Simulation summary

WC-type zirconium monotelluride was studied in DFT (LDA), where its volume equals 22.7 Å³ per atom. In the lab, it shows a volume of 23.68 Å³/atom (diffraction).